First-principles data

Crystal	Space group	System	Method	Remark	Top optical phonon [cm⁻¹]	experiment
alpha-cristobalite GeO2	P41212	+2% biaxial strain in the (110) plane	PBEsol	without LO-TO splitting	914	unstrained GeO2 (rutile-type, P42/mnm): highest zone-centre phonon 873 cm⁻¹ (300 K, micro-Raman spectroscopy)
Ba2MgSb2	Cmc2_1, #36	-	r2SCAN	without LO-TO splitting	230	-
LiVTe2	P63/mmc	-1% biaxial strain in the (0001) plane	HSE06	without LO-TO splitting	351	-
RbNaTe	P4/nmm, #129	-	PET-OMat-S (machine-learned potential)	without LO-TO splitting	171	-
SiO2	P21/c	-	PBEsol	without LO-TO splitting	1190	SiO2 (rutile (stishovite), P42/mnm): highest zone-centre phonon 967 cm⁻¹ (Raman scattering)
InSbTeO6	P312, #149	-	LDA	doubtful: it relaxed to a cell whose proportions differ from the given one's by over 8%; without LO-TO splitting	630	-
Ag2CdSiS4	Pmn2_1, #31	[010]–[100] shear strain: +2.4%	HSE06	without LO-TO splitting	528	-
Nb4WC2N3	P-6m2	-	MACE-MPA-0 (machine-learned potential)	without LO-TO splitting	603	-
PdSn2	Fm-3m, #225	+3% uniaxial strain parallel to [001]	HSE06	doubtful: the k-mesh, or the interpolation on it, may be too coarse; without LO-TO splitting	140	-
α-SrSiO3	-	+1.6% isotropic strain within the (100) plane	rigid-ion Morse (force field)	without LO-TO splitting	1005	-
TaNbSi3As	Cm, #8	with the lattice vectors of TaNbAsP3	PBEsol	without LO-TO splitting	407	-
SrAgAuGe2	I-4m2	-	PET-OMat-S (machine-learned potential)	without LO-TO splitting	211	-
paramontroseite VO2	-	+2.4% biaxial strain parallel to (010), zero out-of-plane strain	PBEsol	without LO-TO splitting	618	unstrained VO2 (low-temperature phase, P21/c): highest zone-centre phonon 710 cm⁻¹ (infrared-active, E perpendicular to a_m, infrared spectroscopy)
Pt3Cd	Pm-3m, #221	with the lattice vectors of Pt3In	LDA	without LO-TO splitting	192	-
MgPb3SnSe5	R3m, #160	with the lattice vectors of MgPb3SnS5	PET-OMAD-S (machine-learned potential)	without LO-TO splitting	264	-
LuCo2Ge2	I4/mmm, #139	+3% uniaxial deformation along [001], cell otherwise fixed	PBEsol	without LO-TO splitting	308	-
LaAuZn2Sn	I4mm, #107	-	PET-MAD-S 1.6 (machine-learned potential)	without LO-TO splitting	174	-
Cd3BiClI2	Pm, #6	-	HSE06	without LO-TO splitting	180	-
SrBi2O4	R-3m, #166	+4.5% uniaxial deformation along [11-20], cell otherwise fixed	rVV10	without LO-TO splitting	634	-
rhombohedral As2Te3	-	-4.5% uniaxial deformation along [0001], cell otherwise fixed	r2SCAN+D3(BJ)	without LO-TO splitting	205	unstrained As2Te3 (R-3m): highest zone-centre phonon 198.3 cm⁻¹ (powder, 295 K, Raman scattering)
Ba4ZnCd	Cmmm, #65	-3% isotropic strain within the (001) plane	r2SCAN	without LO-TO splitting	105	-
LiGaSSe	I212121	-2% biaxial strain in the (010) plane	HSE06	without LO-TO splitting	371	-
BaPtZnIn	R3m, #160	-0.75% uniaxial strain parallel to [0001]	PET-OMAD-S (machine-learned potential)	without LO-TO splitting	183	-
In2Al2AsBi3	P3m1, #156	-	PBEsol	without LO-TO splitting	328	-
BeZn2Te3	P3m1, #156	under 1.5 GPa pressure	HSE06	without LO-TO splitting	485	-
α-ZnP2	P43212	-0.75% uniaxial strain along [001]	PBEsol	without LO-TO splitting	476	-
BaMgAg2Al2	P-3m1	-	PBEsol	without LO-TO splitting	269	-
Ca2La4Sn2ON	I4/mmm, #139	-	SevenNet-l3i5 (machine-learned potential)	without LO-TO splitting	313	-
PbGe3Si	Imm2, #44	-	PET-MAD-S 1.6 (machine-learned potential)	without LO-TO splitting	431	-
VNbCN	I4_1md, #109	-	PBEsol	without LO-TO splitting	698	-
YCu2Al3	P6/mmm, #191	[0001]–[11-20] shear strain: +1.5%	MACE-MPA-0 (machine-learned potential)	without LO-TO splitting	416	-
TaTi2SiC4	P3m1	at 4.5 GPa	PBEsol	without LO-TO splitting	746	-